CdS (space group P63mc), at 1.5 GPa by r²SCAN (remark: without LO-TO splitting) -> highest Γ-point phonon frequency 306 1/cm; vs measured: CdS (F-43m): highest zone-centre phonon = 246 cm⁻¹ (film, 4.1 nm, 100 K, in situ resonant Raman)
Sr₂PdO₄ (strontium palladium oxide) (space group Cmmm, No. 65) by CAM-B3LYP -> calculated electronic band gap 5.52 eV